Simulation summary

At the r2SCAN meta-GGA level, B33 HfPt in Cmcm shows a volume of 18.7 Å³ per atom. Experimentally, HfPt (Pm-3m) has a volume of 16.85 Å³/atom (diffraction).

At the PBE0 level, FeAl8Si7O28 in P1 shows a volume of 10.7 Å³ per atom.

At the HSE06 hybrid DFT level, MnTe7S8O32 in P1 shows a volume of 15.2 Å³ per atom.

According to HSEsol, CaV2O6 in C2/m has a volume of 14.4 Å³ per atom.

At the r2SCAN+U+rVV10 level, VMo2O6 in P42/mnm shows a volume of 10.9 Å³ per atom.

According to r2SCAN meta-GGA, Rh8Sb23 in Pm (spin polarization neglected) has a volume of 25.9 Å³ per atom.

According to HSEsol, Hg2CdZnS4 in I-42m has a volume of 23.3 Å³ per atom.

At the r2SCAN meta-GGA level, Y3Hf4N8 in C2/m shows a volume of 13.5 Å³ per atom.

At the r2SCAN+rVV10 level, NaTaO3 in C2/m shows a volume of 13.7 Å³ per atom. Measurements on NaTaO3 (Pnma) find a volume of 12.54 Å³/atom (diffraction).

At the r2SCAN+U level, weberite-type Ag2NiAlF7 shows a volume of 12.5 Å³ per atom.

At the HSE06+D3 level, Pb3WO6 in P21/c shows a volume of 16.7 Å³ per atom.

At the r2SCAN meta-GGA level, U3Fe6Ge2 in Im-3m shows a volume of 15.8 Å³ per atom.

At the r2SCAN+rVV10 level, monoclinic Ga2S3 in Cc shows a volume of 21.3 Å³ per atom. Experiment gives Ga2S3 (Cc) a volume of 21.34 Å³/atom (294 K, diffraction).

At the r2SCAN+rVV10 level, InGaSeS in R3m shows a volume of 25.4 Å³ per atom.

According to GGA-PBEsol, CeCoAl4 in Pmma has a volume of 17.0 Å³ per atom.

According to r2SCAN+rVV10, CaScSb in P4/nmm has a volume of 27.0 Å³ per atom.

According to r2SCAN+rVV10, BiSeBr in Pnma has a volume of 29.9 Å³ per atom.

According to r2SCAN+rVV10, La4Se2Cl3 in P-3m1 has a volume of 28.0 Å³ per atom.

According to r2SCAN+rVV10, LiTlLaTe4 in P4/nmm has a volume of 30.7 Å³ per atom.

According to r2SCAN meta-GGA, Ba7Sb3O2 in I4/mmm has a volume of 34.5 Å³ per atom.

According to r2SCAN+rVV10, YB4 in P4/mbm has a volume of 10.1 Å³ per atom. Measurements on it find a volume of 10.16 Å³/atom (diffraction).

At the HSE06 hybrid DFT level, rock-salt BaPo shows a volume of 46.4 Å³ per atom.

According to B3LYP, Zn16Ga8PO16N7 in Pm has a volume of 12.4 Å³ per atom.

At the r2SCAN+rVV10 level, Rb3Au3Bi2 in R-3m shows a volume of 33.0 Å³ per atom.